First-principles data

* NiLiOF (space group #59): r²SCAN+U volume 8.9 Å³/atom
* WNbSrTe5 (space group #6): DFT (r2SCAN) volume 30.8 Å³/atom
* Ti6Ge (space group #157): DFT (r2SCAN) volume 16.7 Å³/atom
* NbCu3BaO5 (space group #107): DFT (r2SCAN) volume 16.3 Å³/atom
* Sc2Ni2Te5 (space group #123): r²SCAN+rVV10 volume 23.6 Å³/atom
* ThScMnO5 (space group #12): r²SCAN+U volume 12.8 Å³/atom
* AgCeSe2 (space group #109): DFT (r2SCAN) volume 26.9 Å³/atom
* ScGeBO5 (space group #15): DFT (r2SCAN) volume 9.1 Å³/atom
* Ta4HfGa4Sr6BaO24 (space group #146): DFT (r2SCAN) volume 12.6 Å³/atom
* Au4Cu2La (space group #139): DFT (r2SCAN) volume 18.5 Å³/atom
* TiCuS2 (space group #160), no spin: r²SCAN+rVV10 volume 16.2 Å³/atom
* ordered In0.5Ga2.5N2 (space group #36): DFT (r2SCAN) volume 13.6 Å³/atom
* YPtTiTe5 (space group P-1): r²SCAN+rVV10 volume 29.4 Å³/atom
* Cr2CoCuTe6 (space group #160): r²SCAN+rVV10 volume 24.1 Å³/atom
* Ga2BaGeTe5 (space group #2): DFT (r2SCAN) volume 36.0 Å³/atom
* TaRh6Sb (space group P4/mmm): DFT (r2SCAN) volume 14.8 Å³/atom
* Sc3O4Br (space group P21/m): DFT (r2SCAN) volume 15.0 Å³/atom
* Hf2Cu2O5 (space group #71): DFT (r2SCAN) volume 12.4 Å³/atom
* Ga3S4 (space group #12): r²SCAN+rVV10 volume 22.9 Å³/atom
* Ag2W2O7 (space group Fd-3m): hybrid DFT (HSE06) volume 12.5 Å³/atom; vs expt.: Ag2W2O7 (P-1): volume 13.88 Å³/atom (diffraction)
* TeSO (space group #4): r²SCAN+rVV10 volume 22.8 Å³/atom
* Hf2MnCaSe6 (space group #166): DFT (r2SCAN) volume 24.7 Å³/atom
* NiCo3Mn3Hf (space group #166): DFT (r2SCAN) volume 12.9 Å³/atom
* W2LaAs5 (space group #2): r²SCAN+rVV10 volume 21.0 Å³/atom
* Li2Si2O5 (space group #37): DFT (r2SCAN) volume 11.3 Å³/atom; vs expt.: volume 11.23 Å³/atom (293 K, diffraction)
* Rh2ZnSiS6 (space group #12): r²SCAN+rVV10 volume 17.6 Å³/atom
* InZn2AsN4 (space group #7): DFT (r2SCAN) volume 12.4 Å³/atom
* Ir24Ho8B5 (space group #166): DFT (r2SCAN) volume 15.0 Å³/atom
* TiSbCO5 (space group C2/m): r²SCAN+U+rVV10 volume 12.2 Å³/atom
* Au2Zn2O3 (space group #166): DFT (r2SCAN) volume 11.8 Å³/atom
* Sc2Sr2O5 (space group #62): DFT (r2SCAN) volume 14.9 Å³/atom
* SnCu3Mn4 (space group #166): DFT (r2SCAN) volume 14.4 Å³/atom